Simulation summary

chalcopyrite Ga0.5Al0.5N | DFT (PBE) | cell volume per atom: 11.2 Å^3/atom
dicalcium cuprate (Ca2CuO3) (#71) | DFT (PBEsol) | cell volume per atom: 12.2 Å^3/atom; vs lab value: volume = 12.56 Å³/atom (diffraction)
Au3RbS2 (#164) | r2SCAN meta-GGA | cell volume per atom: 28.2 Å^3/atom
LiLu2O4Rb (#160) | r2SCANh | cell volume per atom: 14.3 Å^3/atom